Simulation summary

We ran DFT (PBEsol) on In4Sb3I3 [P2/m, #10] (-2.25% biaxial strain parallel to (001)) and found that its longest I–X distance (X = first-shell neighbor) is 3.193 angstrom and its strain perpendicular to the (001) plane is 1.320 %.

We ran optB86b-vdW on NaTiNBr [R3m, #160] (+1.5% biaxial strain parallel to (0001)) (remark: doubtful: the smearing may have much effect on the result) and found that its magnetic moment is 0.25 μ_B/atom.

We ran HSE03 on indium monotelluride [C2/m, #12] (remark: doubtful: the step to a band edge, which was taken from another method's bands, may not hold here) and found that its calculated band gap Eg is 0.43 eV. As measured, InTe (I4/mcm) has a band gap of 0.22 eV (polycrystal, optical absorption).

We ran DFT (PBEsol) on Al5B2N7 [R3m, #160] and found that its effective mass of electrons is 0.39 m_e.

We ran PBEsol+D3(BJ)-ATM on zinc-blende HgSe [F-43m] (-2.4% biaxial strain in the (111) plane) and found that its volume is 27.4 Å³ per atom. Measurements on unstrained HgSe (F-43m) find a volume of 27.98 Å³/atom (diffraction).

We ran DFT (PBEsol) on WTeO6 [P4/mmm, #123] and found that its E_form is -1.51 eV atom⁻¹.

We ran PET-MAD-S 1.6 (machine-learned potential) on thallium tetrachloroaluminate [I4/mcm, #140] and found that its volume is 25.9 Å³ per atom.

We ran DFT (PBEsol) on a freestanding sheet of Bi2InSbTe6 (remark: doubtful) and found that its CBM depth below vacuum is 4.63 eV.

When HfWMo2N4 [P2/m, #10] is calculated with SCAN, the average DOS within approximately ±0.2 eV of the Fermi level is 0.433 states/eV per atom.

We ran DFT (PBEsol) on SnPbGe2 [R3m] (-0.5% uniaxial strain along [0001]) and found that its average DOS within approximately ±0.2 eV of the Fermi level is 0.131 states/eV per atom.

We ran rigid-ion Morse (force field) on SiO2 [Fd-3m] (at 1.5 GPa) and found that its volume is 16.8 Å³ per atom. Experiment gives SiO2 (Fd-3m) at ambient pressure a volume of 15.04 Å³/atom (diffraction).

When WSSe [P-3m1] (+1.5% biaxial strain in the (0001) plane) is calculated with PBE+D3(BJ), the lowest zone-center optical phonon frequency (negative if imaginary) is 26.76 1/cm.

We ran WC on a freestanding sheet of Zr2SSe2Te (strained +1% along both in-plane axes) and found that its calculated band gap Eg is 0.00 eV.

We ran DFT (r2SCAN) on VPtS4 [P2/m, #10] (in the TaPtS4 lattice) and found that its magnetic moment is 0.17 μ_B/atom.

We ran DFT (PBEsol) on YSc2AlN4 [I4/mmm, #139] and found that its bulk modulus is 201 GPa.

We ran PBE0@PBE on Hf2Zr2SnS10 [P-3m1, #164] (+0.75% biaxial strain parallel to (0001)) and found that its calculated min. direct gap is 3.221 eV.

We ran DFT (PBE) on Co2RuNi [P-6m2, #187] (remark: not the ground state) and found that its volume is 11.8 Å³ per atom.

When Ga3P2As [P3m1, #156] is calculated with DFT (r2SCAN) (remark: doubtful: it includes the strain energy of another functional's geometry), the E_form is -0.48 eV atom⁻¹.

We ran DFT (LDA) on FeO [Fm-3m] and found that its average DOS within approximately ±0.2 eV of the Fermi level is 0.575 states/eV per atom, its mean magnitude of the group velocity on the Fermi surface is 3.381 10⁵ m/s, its spin polarization near EF is -97.76 % and its largest on-site spin moment is 3.676 μB. As measured, it has an ordered moment of 4.03 μB (for Fe, for the composition Fe₀.₉₉O, at 8 K, by neutron diffraction, on a powder).

When Ni4GeSi3 [Pm, #6] ([001], [100] shear strain component = +2.25%) is calculated with DFT (r2SCAN), the average DOS within approximately ±0.2 eV of the Fermi level is 0.281 states/eV per atom.

We ran DFT (PBEsol) on WTeMo2O12 [P4] (-2.25% biaxial strain in the (100) plane, other dimensions held) (remark: doubtful) and found that its orientationally averaged effective hole mass (harmonic average) is 1.774 m_e.

When Na6BiSbO8 [P2, #3] is calculated with SevenNet-0 (machine-learned potential), the bulk modulus is 63 GPa.

When Na3As-type sodium antimonide (in the Na3Bi lattice) is calculated with hybrid DFT (HSE06), the calculated band gap Eg is 0.82 eV. Measurements on unstrained Na3Sb (α, P63/mmc) find a band gap of 1.1 eV.

When VPtTe4 [P2/m, #10] is calculated with PBE+D3(BJ), the volume is 24.6 Å³ per atom.

We ran DFT (LDA) on rutile hafnium oxide and found that its lattice constant a is 4.777 angstrom, its unit-cell parameter c is 3.180 angstrom, its mass density is 9.634 g cm⁻³ and its mean NN distance is 2.060 angstrom. Experimentally, HfO2 (tetragonal, P42/nmc) has a density of 10.01 g/cm³ (theoretical density).

When Cu2InGaSe4 [I-4] (+3% biaxial strain in the (001) plane) is calculated with CHGNet 0.3.0 (machine-learned potential), the ΔE vs. the undeformed cell is 3.546 meV per atom and the mean biaxial stress (tension positive) is 0.784 GPa.

We ran DFT (r2SCAN) on SnGe [P3m1, #156] and found that its E_form is 0.09 eV atom⁻¹.

We ran DFT (PBE) on calcite-type zinc carbonate and found that its orientationally averaged effective hole mass (harmonic average) is 1.760 m_e.

When magnesium germanium arsenide [Pna21, #33] is calculated with BLYP+D3, the orientationally averaged effective hole mass (harmonic average) is 0.166 m_e.

We ran MACE-MPA-0 (machine-learned potential) on K2RhF6 [P-3m1] (remark: without LO-TO splitting) and found that its highest-frequency Γ mode without LO–TO splitting is 539 1/cm.

We ran SevenNet-l3i5 (machine-learned potential) on BiSbN2Cl2 [Cmmm] and found that its lowest zone-center optical phonon frequency (negative if imaginary) is 39.22 1/cm.

We ran DFT (PBEsol) on Mg7HgSe6Te2 [Amm2, #38] and found that its calculated min. direct gap is 1.398 eV.